Crystal; Space group; System; expt.; Functional; Remark; Result
Pt6CdAg3; Pm; +2.25% biaxial strain in the (010) plane, other dimensions held; -; r²SCAN; -; "average nearest-neighbor distance ⟨dNN⟩ 2.811 angstrom; shortest Cd–neighbor distance in the first coordination shell 2.811 angstrom; distance from cadmium to the furthest atom in its first coordination sphere 2.948 angstrom"
dihafnium selenide; No. 194; -; -; r²SCAN; -; volume per atom 21 Å³/atom
alpha-silver aluminum oxide; -; -; -; r²SCAN; -; "elastic constant C44 17.69 GPa; highest zone-center phonon frequency of the computed cell 712.1 1/cm; isotropic Poisson ratio (VRH) 0.336"
TaIrAl; No. 74; -; -; rev-vdW-DF2; -; density of electronic states g(E) within roughly 0.2 eV on either side of the Fermi level 0.900 states/eV per atom
LaNi2P2; I4/mmm; at 5 GPa; -; GGA-PBEsol; -; bulk resistivity × MFP, c direction 12.30 10⁻¹⁶ Ω m²
FeRh4; No. 87; -; -; r²SCAN; not the ground state; "density of electronic states g(E) within roughly 0.4 eV on either side of the Fermi level 1.063 states/eV per atom; spin polarisation of the electronic states near the Fermi level 9.81 %; highest zone-center phonon frequency of the computed cell 232.3 1/cm; maximum local spin moment 3.393 Bohr magnetons"
Mo2AlC; R-3m; -; -; PBEsol+DMFT; -; "max. long-lived d moment (PM state) 0.196 Bohr magnetons; max. instantaneous d moment 1.747 Bohr magnetons; quasiparticle mass renormalisation 1.124"
LuScAs2O8; No. 119; applied [001]–[100] shear of +3%; -; r²SCAN; without LO-TO splitting; highest Γ-point phonon frequency 918 1/cm
MgLaCuP2; No. 156; (11-20) biaxial strain, ε = -0.8%; -; PET-MAD-S 1.6+D3(BJ) (machine-learned potential); -; "ΔE vs. the undeformed cell 1.194 meV atom⁻¹; mean in-plane normal stress in the tension-positive convention -1.236 GPa"
Sc3AsS2Se4; No. 8; +2.25% strain along [010], no Poisson relaxation; -; MACE-MPA-0+D3(BJ) (machine-learned potential); without LO-TO splitting; highest Γ-point phonon frequency 297 1/cm
TiCoAl2; No. 123; -; -; TM; -; ΔHf -0.5 eV/atom
Al2PSb; No. 160; (10-10) biaxial strain, ε = -4.5%; -; PET-OMAD-S+D3(BJ) (machine-learned potential); -; "lattice thermal conductivity at 300 K, averaged over x, y and z 17.78 W/(m·K); phonon thermal conductivity perpendicular to the c-axis at 300 K 19.28 W/(m·K); phonon thermal conductivity along the c-axis at 300 K 14.78 W/(m·K); direction-averaged lattice contribution to the thermal conductivity at 300 K with every element isotopically pure 17.90 W/(m·K)"
H3F2; P1; at 3 GPa; -; r2SCAN+D3(BJ); -; volume per atom 8 Å³/atom
Li2TlBiBr6; No. 148; -; -; GGA-PBEsol; -; Debye temperature from elastic wave velocities 133.4 K
T′-lanthanum cuprate; No. 139; -; La2CuO4 (Cmce): volume = 13.58 Å³/atom (diffraction); r2SCAN+D4; -; volume per atom 14 Å³/atom
cobalt arsenic sulfide; No. 31; -; -; MS2; doubtful: it includes the strain energy of another functional's geometry; ΔHf -0.6 eV/atom